Compound & Space group & System & Functional & Remark & Result & experiment \\
\hline
Hf$_{2}$O & P$\bar{3}$m1, trigonal & - & r2SCAN & - & net magnetization 0.00 μB per atom & - \\
ZnSe containing 10^19.9 Li atoms/cm³, grown at 1000 °C and anion richness 1 (0 = anion-poor, 1 = anion-rich) & - & - & VASP (PBEsol with hybrid band edges) & - & supersaturation Δμ -0.167 eV & - \\
BaMgHg$_{2}$S$_{4}$ & I222, orthorhombic & - & r2SCAN+rVV10 & - & formation enthalpy -1.15 eV/atom & - \\
dilute Bi in Ag (100 °C, −0.8 GPa) & - & - & our DFT code (LDA) & positive pressure is hydrostatic tension & vacancy-impurity binding energy E$_{B}$ 0.459 eV; solute–vacancy exchange barrier 0.413 eV; solute relaxation volume 12.0 Å^3; log10 of the solute diffusion coefficient in cm²/s -23.12 & - \\
Cs$_{2}$Ba$_{2}$Au$_{7}$Sn$_{2}$ & R$\bar{3}$m, rhombohedral & - & PBE & - & density 8.74 g/cm³; energy above the lowest-energy combination of other phases 82 meV/atom; atomisation energy per atom 3.00 eV/atom; density of states at the Fermi energy 0.46 per eV per atom & - \\
PtAl2 (C1) at Al richness 0 & - & - & Quantum ESPRESSO (PBE, unrelaxed) & - & relative surface area of the dominant facets 55.2 %; average work function 4.27 eV; spread of work function values 249 meV & - \\
KCu3S2 & P-3m1 & interstitial H & r2SCAN, against HSE06's band edges & - & donor ionization energy ΔE$_{D}$ from the conduction band edge 1.88 eV; interstitial hydrogen acceptor energy E$_{A}$ − E$_{V}$ 1.47 eV; depth of the defect's deepest level from the nearer band edge 0.88 eV & - \\
LaOsSi & P4/nmm, tetragonal & - & r2SCAN & - & theoretical E$_{g}$ 0.00 eV & - \\
La7Pd3 & P63mc & - & r2SCAN & - & theoretical E$_{g}$ 0.00 eV & band gap 0 eV (a metal, no gap) \\
−2.2%-strained heterostructure on GaN with the barrier sequence (AlN)_13(GaN)_1, a top contact of TiN and In incorporated in channel plane 2 & - & - & our DFT code (LDA) & planes in order from the GaN & sheet carrier concentration 30.8 10¹²/cm²; average potential barrier height 2.11 eV; minimum nitride-plane buckling 0.58 Å; depth of the 2DEG 3.44 Å; subband spacing 1.10 eV & - \\
ReO$_{3}$Br & Pmn2$_{1}$, orthorhombic & - & r2SCAN+rVV10 & - & volume per atom 20.0 A^3/atom & - \\
BaGdSb & I4/mmm, tetragonal & - & PBE & - & volume per atom 36.7 A^3/atom & - \\
Pb$_{3}$TiO$_{6}$ & I4mm, tetragonal & - & rev-vdW-DF2 & - & formation enthalpy -1.73 eV/atom & - \\
hBN with C on B(0,0) B(1,0) B(1,1) N(0,-1) N(0,0) N(1,1) and O on N(2,1) and Be on B(1,-1) at (+3, −1)% strain & - & - & our DFT code (PBE) & - & 0–0 transition energy 2.120 eV; Huang–Rhys vibronic coupling parameter S 0.875; Stark difference dipole 2.96 D; triplet energy relative to the ground state 1.96 eV & - \\
RbTa(BO$_{3}$)$_{2}$ & R$\bar{3}$, rhombohedral & - & r2SCAN & - & theoretical E$_{g}$ 3.46 eV & - \\
NaN$_{3}$ & P4/mbm, tetragonal & - & HSE06+D3 & - & volume per atom 12.7 A^3/atom & - \\
Ca$_{3}$Y$_{2}$Pd$_{5}$ & P4/mmm, tetragonal & - & r2SCAN & - & formation enthalpy -0.77 eV/atom & - \\
Rb$_{2}$CdF$_{4}$ & I4/mmm, tetragonal & - & rev-vdW-DF2 & - & volume per atom 19.6 A^3/atom & - \\
Al/Ge co-doped 4H-SiC (N_Al = 10^20.3 cm⁻³, N_Ge = 10^19.8 cm⁻³, T$_{growth}$ = 2200 °C, anion share = 1) & - & - & HSE06 with charged-cell correction & - & acceptor binding energy 0.213 eV & - \\
CsIr & Cmcm, orthorhombic & - & PBE & - & density 7.29 g/cm³; energy above the lowest-energy combination of other phases 540 meV/atom; atomisation energy per atom 3.49 eV/atom; density of states at the Fermi energy 0.42 per eV per atom & - \\
CsIrP & P4/nmm, tetragonal & - & vdW-DF3-opt2 & - & density 6.45 g/cm³; energy above the lowest-energy combination of other phases -6 meV/atom; density of states at the Fermi energy 0.55 per eV per atom & - \\
UO$_{2}$(O$_{2}$) & I4/mmm, tetragonal & - & HSE06 & - & theoretical smallest direct gap 1.90 eV & - \\
KIr2GaSi & I4mm & - & PBE & - & volume per atom 19.2 A^3/atom & - \\
4H-GaN drift region 10 µm thick with a doping level of 2 × 10¹⁵ cm⁻³ & - & - & VASP (mBJ) & - & breakdown voltage V$_{B}$ 2370 V; peak electric field at breakdown 2.56 MV/cm; electron drift velocity at breakdown 0.859 10⁷ cm/s & - \\